Computed values

CSi₃ [P3m1] was studied in BLYP, where its theoretical band gap Eg equals 0.0 eV.
Within rSCAN, Pt₄Ni₂Ge₂Si [Amm2] (-1% (001) biaxial strain) is found to have a density of electronic states g(E) within roughly 0.2 eV on either side of the Fermi level of 0.217 states/eV per atom.
NaBiV2O7 [C2] was studied in PBEsol, where its volume per atom equals 15 Å³/atom.
Within PBE, AuCu3-type ScIn₃ [Pm-3m] (uniaxial strain ε = -2.4% along [111]) is found to have a theoretical band gap Eg of 0.0 eV.
Cd₃Zn₂S₃Se₂ [R3m] (uniaxial strain ε = -1.5% along [1-100]) was studied in LDA, where its hole effective mass (harmonic mean over directions) equals 0.249 m_e.
Within PBEsol, a 2D form of molybdenum disulfide (MoS₂) (+2.4% equibiaxial in-plane strain) (remark: without LO-TO splitting) is found to have a top zone-centre optical mode of 461 cm-1.
In the lab, unstrained WSi2 (I4/mmm) shows a volume of 13.48 Å³/atom (diffraction). tetragonal tungsten disilicide [I4/mmm] (-1.6% (001) biaxial strain) was studied in MACE-MPA-0 (machine-learned potential), where its volume per atom equals 13 Å³/atom.
Within PBE, Hf₃ZrO₈ [P-43m] (remark: without LO-TO splitting) is found to have a top zone-centre optical mode of 710 cm-1.
Within PBEsol, Na₄RuIrO₆ [C2] (P = 4 GPa) is found to have a largest atomic spin magnetic moment of 1.151 Bohr magnetons.
cesium aluminate (CsAlO₂) [Fd-3m] was studied in LAK, where its ν_VRH equals 0.276, its speed of sound (longitudinal, polycrystalline) equals 6.182 km/s, its polycrystalline shear wave velocity equals 3.441 km/s and its elastic Debye temperature θD equals 443.9 K.
MoNi2Sn [Fm-3m] (+0.5% biaxial strain in the (001) plane) was studied in PBEsol, where its volume per atom equals 14 Å³/atom.
PbCaSn₂O₆ [P4/mmm] was studied in PBE0@PBE, where its theoretical lowest direct band-gap energy E_dir equals 5.214 eV.
AlB3N3Sb [Pmm2] was studied in HSE06, where its theoretical band gap Eg equals 0.0 eV.
Al₂Ga₄P₃As₃ [P1] (-3% strain along the [010] axis, no transverse cell relaxation) was studied in HSEsol, where its theoretical band gap Eg equals 1.7 eV.
Ba2SrTi3O9 [Amm2] (-1.5% biaxial strain in the (001) plane) was studied in mBJ (remark: doubtful), where its hole effective mass (harmonic mean over directions) equals 1.481 m_e.
Within WC, YSc2In2N5 [R3m] (-3% biaxial strain in the (0001) plane) is found to have a hole effective mass (harmonic mean over directions) of 0.419 m_e.
ZrHfN₂ [P4/mmm] (keeping the ZrTiN₂ lattice) was studied in PBEsol, where its C13 equals 152.2 GPa, its C33 equals 884.1 GPa, its C44 equals 131.4 GPa, its ν_VRH equals 0.278, its speed of sound (longitudinal, polycrystalline) equals 7.523 km/s and its polycrystalline shear wave velocity equals 4.171 km/s.
Experiment gives unstrained GaN (P63mc) a band gap of 3.45 eV (298 K, direct). Within HSE06@PBE, rock-salt GaN [Fm-3m] (+1.6% uniaxial strain along [111], other dimensions held) is found to have a theoretical lowest direct band-gap energy E_dir of 3.144 eV.
Within rev-vdW-DF2, Ge₂SbGaTe₅ [P3m1] (-3% (0001) biaxial strain) is found to have a cell length a of 4.069 Å, a lattice constant c of 17.24 Å, a theoretical density of 6.548 g/cm^3, a mean nearest-neighbour (NN) spacing of 2.893 Å, a minimum distance from Ge to its nearest neighbors of 2.886 Å and a largest Ge–ligand distance in the first coordination shell of 2.987 Å.
Within MACE-MPA-0 (machine-learned potential), PbCaHfZrO₆ [F-43m] is found to have a softest optical mode frequency at q = 0 (negative if unstable) of -207.5 cm-1.
Within PBE+U, K₂V₂Sb₂O₇ [P-3m1] is found to have a cell length a of 6.001 Å and a lattice constant c of 8.420 Å.
silver (Ag) (uniaxial strain ε = +3% along [110]) was studied in r²SCAN (remark: doubtful), where its strain energy per atom equals 0.153 meV per atom.
Within SevenNet-l3i5 (machine-learned potential), Mg₃CdF₈ [C2/m] is found to have a formation energy from the elements of -3.2 eV/atom.
GeTi₃O₈ [Cmmm] was studied in GFN1-xTB (tight binding), where its volume per atom equals 9 Å³/atom.